DFT results

1. Cu₂SrO₂ (#141): r²SCAN electronic permittivity by r2SCAN 5.56
2. RbBr₂ (#12): r²SCAN electronic permittivity by r2SCAN 3.40
3. Sb₂AsO₈P (#11): r²SCAN electronic permittivity by r2SCAN 3.55
4. Ag₃PS₄ (#31): r²SCAN electronic permittivity by r2SCAN 6.44
5. Ca3(BO3)2 (R-3c): r²SCAN electronic permittivity by r2SCAN 3.03
6. Sn₂BaI₆ (#162): r²SCAN electronic permittivity by r2SCAN 5.01
7. CdCs₂I₂Cl₂ (#139): r²SCAN electronic permittivity by r2SCAN 3.27
8. AgCa₃Na₂As₃ (#38): r²SCAN electronic permittivity by r2SCAN 8.85
9. Tl₃O₂H₂Cl (#12): r²SCAN electronic permittivity by r2SCAN 5.70
10. KTaO3 (Pm-3m): r²SCAN electronic permittivity by r2SCAN 4.90; vs experimental value: electronic permittivity 4.3 (single crystal, infrared reflectivity)
11. In₂BeMgTe₅ (#156): r²SCAN electronic permittivity by r2SCAN 8.93
12. CsAsS₂O₈ (#1): r²SCAN electronic permittivity by r2SCAN 2.54